Calculated properties

Within r2SCAN, Ni2Mo3O8 in P63mc (remark: doubtful: this method may have relaxed the cell to another structure than the given one) is found to have a near-Fermi-level density of states (DOS, window half-width ≈ 0.4 eV) of 0.261 states/eV per atom, a spin polarisation in the vicinity of the Fermi level of -63.65 % and a highest spin moment of any atom of 1.647 μ_B. In the lab, it shows an ordered moment of 1.1 μB (hexagonal, polar honeycomb M2Mo3O8 type, single crystal, for Ni, 2 K, single-crystal neutron diffraction).
ScRhCoSi2 in C2 (+1% uniaxial strain along [100], other dimensions held) was studied in PBEsol, where its near-Fermi-level density of states (DOS, window half-width ≈ 0.4 eV) equals 0.524 states/eV per atom, its strain energy E_s equals 1.324 meV/atom and its tension-positive uniaxial stress equals 3.027 GPa.
Within r2SCAN, Mn2Pd3Al in P4mm (spins alternating (001) planes) is found to have a near-Fermi-level density of states (DOS, window half-width ≈ 0.4 eV) of 0.386 states/eV per atom, a spin polarisation in the vicinity of the Fermi level of 4.11 % and a highest spin moment of any atom of 4.054 μ_B.
TaSn2 intermetallic in Fddd was studied in r2SCAN-L, where its near-Fermi-level density of states (DOS, window half-width ≈ 0.4 eV) equals 0.509 states/eV per atom.
Within rev-vdW-DF2, niobium tin platinum selenide (NbSn2PtSe8) in P2/m is found to have a near-Fermi-level density of states (DOS, window half-width ≈ 0.4 eV) of 0.406 states/eV per atom.
Au8Zn2In intermetallic in C2/m was studied in PBEsol, where its near-Fermi-level density of states (DOS, window half-width ≈ 0.4 eV) equals 0.272 states/eV per atom.
Within HSE06, CoCu3 intermetallic in Cmcm (spins 90° spiral) is found to have a near-Fermi-level density of states (DOS, window half-width ≈ 0.4 eV) of 0.296 states/eV per atom and a highest spin moment of any atom of 1.914 μ_B.
MgNiGaO4 in Imma (+1% biaxial strain in the (100) plane, other dimensions held) was studied in BEEF-vdW, where its near-Fermi-level density of states (DOS, window half-width ≈ 0.4 eV) equals 0.196 states/eV per atom, its spin polarisation in the vicinity of the Fermi level equals 80.83 % and its highest spin moment of any atom equals 0.773 μ_B.
strontium iron oxide (Sr2Fe3O5) in Cmmm (spins alternating (100) planes) was studied in SOGGA11, where its near-Fermi-level density of states (DOS, window half-width ≈ 0.4 eV) equals 0.728 states/eV per atom and its highest spin moment of any atom equals 2.998 μ_B.
MoCo3NiSi7 in Pmm2 was studied in HSE06, where its near-Fermi-level density of states (DOS, window half-width ≈ 0.4 eV) equals 0.190 states/eV per atom.
AgNi8In3 in R3m was studied in r2SCAN-L, where its near-Fermi-level density of states (DOS, window half-width ≈ 0.4 eV) equals 1.086 states/eV per atom.
Sc4Co2Sn5 in C2/m was studied in PBEsol, where its near-Fermi-level density of states (DOS, window half-width ≈ 0.4 eV) equals 0.648 states/eV per atom.
Within BEEF-vdW, CoGa2O6 in Pnnm (spins alternating (001) planes) is found to have a near-Fermi-level density of states (DOS, window half-width ≈ 0.4 eV) of 0.519 states/eV per atom and a highest spin moment of any atom of 1.048 μ_B.
C24H12Cl4N4O2S8 in P-1 (at 1.5 GPa) was studied in HSE06+D3(BJ), where its near-Fermi-level density of states (DOS, window half-width ≈ 0.4 eV) equals 0.057 states/eV per atom.
Mo4Cr3WMn4In4 in P-43m was studied in PBEsol, where its near-Fermi-level density of states (DOS, window half-width ≈ 0.4 eV) equals 0.920 states/eV per atom, its spin polarisation in the vicinity of the Fermi level equals -40.34 % and its highest spin moment of any atom equals 1.461 μ_B.
Within r2SCAN, trivanadium silicide (V3Si) in I-4 (on the lattice of Nb3Si) is found to have a near-Fermi-level density of states (DOS, window half-width ≈ 0.4 eV) of 1.095 states/eV per atom.